N12 run on Ag1 Ba2 Cu1 Sb2 (space group No. 187) finished: formation enthalpy = -0.6 eV/atom
r2SCAN meta-GGA run on Cl3 Pu1 (space group No. 194) finished: formation enthalpy = -2.3 eV/atom [expt.: Cl3 Pu1 (P63/m): formation enthalpy = -949.4 kJ/mol (298 K)]
RPA@r2SCAN run on BiTe (space group Fm-3m) finished: formation enthalpy = 0.0 eV/atom [expt.: BiTe (P-3m1): formation enthalpy = -34 kJ/mol (298 K, EMF of concentration cells)]
WC run on Cs1 O5 P2 Rb1 (space group No. 1) (remark: doubtful: it includes the strain energy of another functional's geometry) finished: formation enthalpy = -2.2 eV/atom